Computed values

Formula	Symmetry	Case	Method	Remark	Result	measured
rhombohedral CaY₂GeO₆	R3̄, No. 148	-	RS-DDH	-	calculated band gap 6.8 eV	-
rhombohedral VNbMoP₃	R3, No. 146	-	PET-MAD-S 1.6 (machine-learned potential)	without LO-TO splitting	highest zone-center phonon 392 cm⁻¹	-
yttrium hypocarbide electride	R3̄m, No. 166	-0.8% biaxial strain in the (0001) plane	PET-OMAD-S (machine-learned potential)	-	volume 22 Å³ per atom	unstrained Y2C (R-3m): volume 22.71 Å³/atom (diffraction)
hexagonal VWN₂	P6̄2m, No. 189	-	DFT-PBEsol	-	transverse speed of sound in a polycrystal 4.620 km/s; elastic Debye temperature 725.8 K	-
orthorhombic VB (vanadium monoboride)	Cmcm, No. 63	on the lattice of TiB	DFT (LDA)	-	calculated band gap 0.0 eV	unstrained VB (Cmcm): band gap 0 eV (metallic, no gap)
tetragonal Mo₃Rh₂Cu₃	P4̄m2, No. 115	-	PET-OMat-S (machine-learned potential)	without LO-TO splitting	highest zone-center phonon 219 cm⁻¹	-
tetragonal TiNbSb	I4/mmm, No. 139	-	DFT-r2SCAN	without LO-TO splitting	highest zone-center phonon 260 cm⁻¹	-
Sn3S2Se4	P3m1	-0.5% uniaxial strain along [0001]	r2SCAN+D3(BJ)	-	lattice constant a 3.772 Å; lattice constant c 18.31 Å; density 5.418 g/cm³; mean distance to the nearest neighbour 2.655 Å; shortest distance from Sn to its first shell of neighbours 2.607 Å; longest distance from Sn to its first shell of neighbours 2.698 Å	-
rhombohedral HfS₂ (hafnium(IV) sulfide)	R3̄m, No. 166	-	rVV10	-	calculated band gap 0.9 eV	HfS2 (P-3m1): band gap 2.06 eV (an indirect gap, at 20 K, by optical transmittance and thermoreflectance, on a single crystal)
rhombohedral InGaPSb	R3m, No. 160	-	DFT-HSE06	-	volume 27 Å³ per atom	-
monoclinic Sc₂S₃ (discandium trisulfide)	C2/m, No. 12	-	DFT-r2SCAN	-	lattice constant a 6.408 Å; lattice constant b 11.08 Å; lattice constant c 6.375 Å; density 2.897 g/cm³; mean distance to the nearest neighbour 2.561 Å; β of the conventional cell 109.6 °	Sc2S3 (orthorhombic, Fddd): density 2.91 g/cm³ (298 K)
monoclinic Mg₃Zn₃SnO₈	C2/m, No. 12	-	DFT-PBEsol	doubtful	hole mass (harmonic mean over directions) 0.795 m_e	-
tetragonal K₂PtBr₄ (potassium bromoplatinite)	P4/mmm, No. 123	-	DFT-PBEsol	-	formation energy -1.2 eV per atom	formation enthalpy -915 kJ/mol (298 K)
rhombohedral Ca₂BiCl	R3̄m, No. 166	-	optB88-vdW	-	elastic constant C13 18.91 GPa; elastic constant C33 31.59 GPa; elastic constant C44 15.67 GPa; Poisson's ratio (Hill average) 0.309; longitudinal speed of sound in a polycrystal 3.175 km/s; transverse speed of sound in a polycrystal 1.671 km/s	-
triclinic Na₂Au₂Ba₂TeSe₃	P1, No. 1	-	DFT-PBEsol	-	static dielectric constant 12	-
tetragonal Ga₄AlSb₅	I4̄m2, No. 119	-	DFT-r2SCAN	-	formation energy -0.2 eV per atom	-
rhombohedral Cd₆PbTe₇	R3m, No. 160	-	DFT-PBEsol	-	hole mass (harmonic mean over directions) 0.300 m_e	-
cubic CaTe (calcium monotelluride)	F4̄3m, No. 216	-	DFT-PBEsol	-	volume 43 Å³ per atom	CaTe (Fm-3m): volume 31.93 Å³/atom (diffraction)
rhombohedral Pb₃ZnSe₂Te₂	R3̄m, No. 166	-	DFT-r2SCAN	-	calculated band gap 0.2 eV	-
hexagonal MnAl₅	P6̄2m, No. 189	+1.5% biaxial strain in the (0001) plane	DFT-PBEsol	-	lowest optical phonon at the zone centre (negative if imaginary) 171.4 cm⁻¹	-
tetragonal Li₂HgSiSe₄	I4̄, No. 82	-	PET-MAD-S 1.6 (machine-learned potential)	-	volume 24 Å³ per atom	-
InGa3P3Sb	R3m	-	GAM	-	lowest optical phonon at the zone centre (negative if imaginary) 46.75 cm⁻¹	-
Ni6In5Sn	R32	+2.25% shear strain between [0001] and [1-100]	HSE03	-	calculated band gap 0.0 eV	-
orthorhombic Ba₂ZnAsP	Ima2, No. 46	-	DFT-HSE06	-	formation energy -1.1 eV per atom	-